First-principles data

- Pd$_{8}$Au$_{3}$ (C2/m): r²SCAN cell length a 8.901 Å, unit-cell edge length b 3.951 Å, lattice constant c 10.12 Å, D$_{calc}$ 13.95 g/cm³, mean distance to the closest neighbouring atom 2.795 Å, lattice parameter β (conventional cell) 105.1 °
- La$_{2}$AgGa$_{2}$ (C2/m): r²SCAN cell length a 10.98 Å, unit-cell edge length b 4.675 Å, lattice constant c 11.35 Å
- 1T-niobium ditelluride (P$\bar{3}$m1), substitutional zirconium on the niobium site (Zr$_\text{Nb}$), 1 of 9 replaced: r2SCAN+D3(BJ) cell length a 3.715 Å, lattice constant c 6.803 Å, mean distance between the dopant and its 6 nearest neighbours 2.845 Å, relative change in volume per atom 0.775 %
- BaPt2Cd4 (P42/mnm): r²SCAN cell length a 8.438 Å, lattice constant c 4.458 Å [measured: a = 8.372, c = 4.462 Å (293 K, diffraction)]
- Bi$_{2}$Sb$_{2}$Ga$_{2}$Te$_{9}$ (C2/m): rev-vdW-DF2 cell length a 20.25 Å, unit-cell edge length b 4.244 Å, lattice constant c 13.79 Å, D$_{calc}$ 6.810 g/cm³, mean distance to the closest neighbouring atom 2.925 Å, lattice parameter β (conventional cell) 126.7 °
- Sr$_{2}$ZnPAs (P2$_{1}$/m): HSE cell length a 7.521 Å, unit-cell edge length b 4.228 Å, lattice constant c 9.239 Å, D$_{calc}$ 4.098 g/cm³, mean distance to the closest neighbouring atom 2.598 Å, lattice parameter β (conventional cell) 107.1 °
- nickel diantimonide (Pa$\bar{3}$): r²SCAN cell length a 6.273 Å
- Sc$_{3}$AlO$_{6}$ (C2/m), substitutional zirconium on the scandium site (Zr$_\text{Sc}$) (5-fold site), 1 of 12 replaced: HSE cell length a 9.161 Å, unit-cell edge length b 5.348 Å, lattice constant c 5.112 Å, mean distance between the dopant and its 5 nearest neighbours 2.214 Å, relative change in volume per atom 0.529 %
- ZrTiSe2Te2 (P2/m): r2SCAN+D3(BJ) cell length a 6.507 Å, unit-cell edge length b 3.756 Å, lattice constant c 6.543 Å, D$_{calc}$ 5.743 g/cm³, mean distance to the closest neighbouring atom 2.665 Å, lattice parameter β (conventional cell) 92.99 °
- Sr$_{2}$PdTeO$_{6}$ (C2/m), substitutional sodium on the strontium site (Na$_\text{Sr}$), 1 of 6 replaced: r²SCAN cell length a 10.84 Å, unit-cell edge length b 5.385 Å, lattice constant c 4.989 Å, mean distance between the dopant and its 8 nearest neighbours 2.676 Å, relative change in volume per atom -0.774 %
- Zn2SiO4 (I-42d): r²SCAN cell length a 7.013 Å, lattice constant c 6.442 Å [measured: a = 7.007, c = 6.464 Å (diffraction structure refinement)]
- BaMg$_{2}$Au$_{4}$Zn (R$\bar{3}$m), substitutional aluminum on the magnesium site (Al$_\text{Mg}$), Al doping level: 25%: r²SCAN cell length a 4.503 Å, lattice constant c 29.34 Å, mean distance between the dopant and its 7 nearest neighbours 2.725 Å, relative change in volume per atom -1.005 %
- YTaN2 (Pnma), Bi substituting for Y, 1 in 8: r²SCAN cell length a 5.675 Å, unit-cell edge length b 3.245 Å, lattice constant c 11.04 Å, mean distance between the dopant and its 7 nearest neighbours 2.560 Å, relative change in volume per atom 1.347 %
- SrCa$_{2}$Cu$_{2}$ (P4/mbm), substitutional yttrium on the strontium site (Y$_\text{Sr}$), 1 of 6 replaced: r²SCAN cell length a 7.819 Å, lattice constant c 4.480 Å, mean distance between the dopant and its 4 nearest neighbours 3.032 Å, relative change in volume per atom -2.052 %
- Mg$_{3}$Cd$_{3}$S$_{2}$Te$_{4}$ (P1): r²SCAN cell length a 4.463 Å, unit-cell edge length b 8.893 Å, lattice constant c 9.728 Å
- fluorite-type PtSn$_{2}$ (Fm$\bar{3}$m), substitutional molybdenum on the tin site (Mo$_\text{Sn}$), 1 of 16 replaced: r²SCAN cell length a 6.455 Å, mean distance between the dopant and its 4 nearest neighbours 2.727 Å, relative change in volume per atom -1.398 %